Crystal, Symmetry, Case, Method, Calculated band gap [eV], expt.
Ti8CN3, Cmmm, "(100) surface, 3.5 Å film", DFT-r2SCAN, 0.00, -
cubic Cu, No. 225, "(110) face, 8.9 Å film", DFT-PBEsol, 0.00, "bulk Cu (Fm-3m): band gap = 0 eV (a metal, no gap)"
orthorhombic La2 O1 S2, No. 62, -, PBE+D3(BJ), 2.02, -
monoclinic Hf1 O4 Zr1, No. 4, -, DFT-PBEsol, 3.72, -
trigonal Br6 Mg1 Sn2, No. 162, -, DFT (LDA), 1.49, -
monoclinic Mo1 Si4 W1, No. 11, "(010) face, 9.0 Å film", DFT-PBEsol, 0.00, -
GeSiN2O, Cm, -, PBE0@PBE, 6.08, -
L12-ordered CuAu3, -, -, DFT-r2SCAN, 0.00, "band gap = 0 eV (ordered L1_2, metallic, no gap)"
trigonal Se1 Te1 Zn2, No. 156, "(11-20) face, 8.4 Å film", HSE06@PBE, 2.62, "bulk ZnSe0.5Te0.5 (alloy, F-43m): band gap = 2.12 eV"
cubic Al4 As1 Sb3, No. 215, -, HSE06@PBE, 1.33, -
orthorhombic Ge5 Si1, No. 44, "(100) face, 4.0 Å film, hydrogen-capped", DFT-HSE06, 2.79, -
rhombohedral Co1 Ni1 Si4, No. 166, "(10-10) face, 4.4 Å film", DFT-PBEsol, 0.00, -
rhombohedral I1 O3 Rb1, No. 160, -, WC, 1.50, band gap = 4.0 eV (powder)
monoclinic Se5 Te1, No. 5, "(100) face, 21.0 Å film", PBE0@PBE, 1.45, -
zinc blende ZnSe, No. 216, -, PBE+D3(BJ), 1.33, band gap = 2.6 eV (0 K)
orthorhombic S3 Te1 W2, No. 31, -, PBE0@PBE, 1.78, -
ferroelectric LiNbO3, R3c, "(11-20) surface, 5.2 Å film", HSE06@PBE, 5.44, "bulk LiNbO3 (trigonal, R3c): band gap = 4.0 eV"
hexagonal GaS, -, "nanosheet, 4 layers", PBE0@PBE, 3.19, "GaS (2H hexagonal, P63/mmc): band gap = 2.7 eV (few layers, 5 layers, spectroscopic imaging ellipsometry)"
monoclinic Ge11 Sn5, No. 6, -, r2SCAN+rVV10, 0.00, -
trigonal In2 S1 Se1, No. 164, -, PBE+D3(BJ), 0.57, -
NiTeSe, P3m1, "(11-20) surface, 5.6 Å film", revPBE, 0.00, -
rhombohedral CrCl3, R-3, -, DFT-HSE06, 3.61, "optical gap = 1.76 eV (single crystal, low-temperature absorbance)"
PbF2, Fm-3m, "(111) surface, 10.2 Å film", HSE06@PBE, 5.56, "bulk PbF2 (Fm-3m): band gap = 5.84 eV (298 K, reflectance)"
cubic Cs2 F6 Mo1 Tl1, No. 225, "(110) face, 13.5 Å film", HSE06@PBE, 2.38, -
cubic spinel ZnIn2S4, -, -, PBEsol+D3(BJ), 1.45, "band gap = 2.4 eV (spinel, 80 K, photoluminescence and resonant Raman)"
rhombohedral Ag1 Cu3 Pt1, No. 160, -, AM05, 0.00, -
PbGe2C, P-6m2, -, DFT (LDA), 0.00, -
1T-SnSSe, -, -, r2SCAN+rVV10, 1.02, "SnSSe (alloy, P-3m1): band gap = 1.59 eV (nanostructure, diffuse reflectance)"
rhombohedral As1 In5 P4, No. 160, "(11-20) face, 8.5 Å film", PBE0+D3(BJ)-ATM, 2.40, -
tetragonal In3 P2 Sb1, No. 119, "(100) face, 10.8 Å film", DFT-PBEsol, 0.55, -
Ca2Sn, Pnma, -, DFT-PBE, 0.00, band gap = 0.9 eV (PbCl2 type)
rock salt MgO, -, "(001) face, 8.4 Å film", DFT-r2SCAN, 4.25, "bulk MgO (rocksalt, Fm-3m): band gap = 7.67 eV (direct)"